Calculated properties

Calculations on Sc3GaAlN5 (space group I4mm) (-1.5% biaxial strain in the (001) plane) with r2SCAN yield a cell parameter a of 3.065 Å, a lattice constant c of 22.08 Å, a crystal density of 4.830 g/cc, an average nearest-neighbor distance of 2.138 Å, a shortest Al–neighbor distance in the first coordination shell of 2.093 Å and a longest center-to-vertex distance in the Al coordination polyhedron of 2.167 Å.

Calculations on tetragonal SnSiGe2 (space group I-42d) (biaxially strained by -1.5% in the (001) plane) with PBEsol yield a cell parameter a of 5.736 Å, a lattice constant c of 11.70 Å, a crystal density of 5.039 g/cc, an average nearest-neighbor distance of 2.449 Å, a shortest Sn–neighbor distance in the first coordination shell of 2.618 Å and a longest center-to-vertex distance in the Sn coordination polyhedron of 2.618 Å.

Calculations on monoclinic Ir2PtCuAl4 (space group Pm) with PBE yield a cell parameter a of 5.379 Å, a lattice parameter b of 2.897 Å, a lattice constant c of 7.740 Å, a crystal density of 10.83 g/cc, an average nearest-neighbor distance of 2.585 Å and a lattice angle β of the conventional cell of 107.4 deg.

In experiments on NiSi (Pnma), a = 5.178, b = 3.331 Å (orthorhombic Pnma, Pnma setting, powder XRD, on the paper's own axes) and the density is 5.86 g/cm³ (B31 (MnP type)). With PBEsol, we obtain for MnP-type NiSi (space group Pnma) a cell parameter a of 5.082 Å, a lattice parameter b of 3.376 Å, a lattice constant c of 5.506 Å, a crystal density of 6.103 g/cc, an average nearest-neighbor distance of 2.264 Å and a shortest interatomic distance involving Ni of 2.264 Å.

With LDA, we obtain for TaVSi4 (space group P2) (-1% biaxial strain in the (100) plane) a cell parameter a of 4.614 Å, a lattice parameter b of 12.68 Å, a lattice constant c of 4.582 Å, a crystal density of 7.338 g/cc, an average nearest-neighbor distance of 2.464 Å and a shortest Si–neighbor distance in the first coordination shell of 2.415 Å.

Calculations on orthorhombic SrCuOTe (space group Cmcm) with PBEsol yield a cell parameter a of 3.872 Å, a lattice parameter b of 19.05 Å, a lattice constant c of 4.833 Å, a crystal density of 5.491 g/cc and an average nearest-neighbor distance of 2.126 Å.

Calculations on WMoS3Se (space group P3m1) (-0.5% biaxial strain in the (0001) plane) with PBE+D3(BJ) yield a cell parameter a of 3.165 Å, a lattice constant c of 12.29 Å, a crystal density of 7.083 g/cc, an average nearest-neighbor distance of 2.422 Å, a shortest S–neighbor distance in the first coordination shell of 2.393 Å and a longest center-to-vertex distance in the S coordination polyhedron of 2.410 Å.

With PBE+U, we obtain for hexagonal Gd2CoSi3 (space group P6/mmm) a cell parameter a of 8.018 Å and a lattice constant c of 4.081 Å.

When Sr2FeO3F (P4/nmm) is measured, a = 3.866, c = 13.177 Å. With PBE+U, we obtain for Ruddlesden–Popper Sr2FeO3F a cell parameter a of 3.909 Å and a lattice constant c of 13.27 Å.

Calculations on hexagonal CrFeB4 (space group P-6m2) with PBEsol yield a cell parameter a of 2.775 Å, a lattice constant c of 6.926 Å, a crystal density of 5.432 g/cc, an average nearest-neighbor distance of 1.866 Å, a shortest Cr–neighbor distance in the first coordination shell of 2.121 Å and a longest center-to-vertex distance in the Cr coordination polyhedron of 2.131 Å.

With PBE+U, we obtain for monoclinic LiAgMn2F6 (space group P21/m) a cell parameter a of 5.584 Å, a lattice parameter b of 8.155 Å, a lattice constant c of 5.703 Å and a lattice angle β of the conventional cell of 90.20 deg.

With PBEsol, we obtain for a free-standing 2D crystal of SbNbTe4 (uniaxially strained in-plane by +2%, normal to a shortest lattice vector) a cell parameter a of 3.654 Å, a lattice parameter b of 6.298 Å, an average nearest-neighbor distance of 2.860 Å, a thickness between the outermost atoms of 4.729 Å, a shortest Sb–neighbor distance in the first coordination shell of 2.942 Å and a longest center-to-vertex distance in the Sb coordination polyhedron of 3.302 Å.

Calculations on K2SbNbO6 (space group P4/mmm) with PBEsol yield a cell parameter a of 3.987 Å, a lattice constant c of 7.939 Å, a crystal density of 5.118 g/cc, an average nearest-neighbor distance of 2.152 Å, a shortest O–neighbor distance in the first coordination shell of 1.979 Å and a longest center-to-vertex distance in the O coordination polyhedron of 1.993 Å.

With PBE, we obtain for GeSi4 (space group Cm) (-1% biaxial strain in the (100) plane) a cell parameter a of 12.96 Å, a lattice parameter b of 3.872 Å, a lattice constant c of 9.478 Å, a crystal density of 2.953 g/cc, an average nearest-neighbor distance of 2.366 Å and a shortest Ge–neighbor distance in the first coordination shell of 2.402 Å.

When CdCl2 (R-3m) is measured, a = 3.854, c = 17.46 Å (hexagonal) and the density is 4.05 g/cm³ (given as relative density). Calculations on CdCl2 (space group R-3m) with PBE+D3(BJ) yield a cell parameter a of 3.856 Å, a lattice constant c of 17.57 Å, a crystal density of 4.034 g/cc, an average nearest-neighbor distance of 2.652 Å, a shortest Cd–neighbor distance in the first coordination shell of 2.652 Å and a longest center-to-vertex distance in the Cd coordination polyhedron of 2.652 Å.

With PBE, we obtain for tetragonal Ba4Hf3ZrO10S2 (space group P4mm) (biaxially strained by -1% in the (001) plane) a cell parameter a of 5.899 Å, a lattice constant c of 9.422 Å, a crystal density of 7.090 g/cc, an average nearest-neighbor distance of 2.297 Å, a shortest Ba–neighbor distance in the first coordination shell of 2.909 Å and a longest center-to-vertex distance in the Ba coordination polyhedron of 2.964 Å.

As measured, LaAuAl3 (I4mm) has a = 4.366 Å (295 K). Calculations on tetragonal LaAuAl3 (space group I4mm) with PBE yield a cell parameter a of 4.383 Å, a lattice constant c of 10.97 Å, a crystal density of 6.565 g/cc and an average nearest-neighbor distance of 2.690 Å.

Calculations on trigonal Sn3S5Se (space group P3m1) (uniaxially strained by +2% along [11-20]) with PBE+D3(BJ) yield a cell parameter a of 3.702 Å, a lattice constant c of 17.38 Å, a crystal density of 4.737 g/cc, an average nearest-neighbor distance of 2.591 Å, a shortest Se–neighbor distance in the first coordination shell of 2.681 Å and a longest center-to-vertex distance in the Se coordination polyhedron of 2.702 Å.

With LDA, we obtain for cubic Hf3SnO8 (space group P-43m) (pressure: 2.5 GPa) a cell parameter a of 5.018 Å, a crystal density of 10.28 g/cc, an average nearest-neighbor distance of 2.037 Å, a shortest O–neighbor distance in the first coordination shell of 1.964 Å, a longest center-to-vertex distance in the O coordination polyhedron of 2.089 Å and a dilatation ΔV/V of -0.958 %.

With rev-vdW-DF2, we obtain for tetragonal SbMnO3 (space group I4mm) a cell parameter a of 5.160 Å, a lattice constant c of 9.257 Å, a crystal density of 6.057 g/cc and an average nearest-neighbor distance of 1.985 Å.

Calculations on tetragonal Li2HfVO4 (space group P4/mmm) with PBEsol yield a cell parameter a of 4.243 Å, a lattice constant c of 4.062 Å, a crystal density of 6.980 g/cc and an average nearest-neighbor distance of 2.031 Å.

With PBE, we obtain for triclinic ZrTi3O8 (space group P1) a cell parameter a of 3.881 Å, a lattice parameter b of 5.678 Å, a lattice constant c of 7.712 Å, a crystal density of 4.031 g/cc, an average nearest-neighbor distance of 1.932 Å and a shortest O–neighbor distance in the first coordination shell of 1.877 Å.

Calculations on orthorhombic TiGeO4 (space group Cmmm) (biaxially strained by +1% in the (010) plane) with PBEsol yield a cell parameter a of 6.463 Å, a lattice parameter b of 6.412 Å, a lattice constant c of 2.925 Å, a crystal density of 5.054 g/cc, an average nearest-neighbor distance of 1.925 Å and a shortest O–neighbor distance in the first coordination shell of 1.905 Å.

Calculations on GeSi7C8 (space group P3m1) (+0.75% uniaxial strain along [0001]) with PBE yield a cell parameter a of 3.112 Å, a lattice constant c of 20.55 Å, a crystal density of 3.521 g/cc, an average nearest-neighbor distance of 1.905 Å, a shortest C–neighbor distance in the first coordination shell of 1.892 Å and a longest center-to-vertex distance in the C coordination polyhedron of 2.020 Å.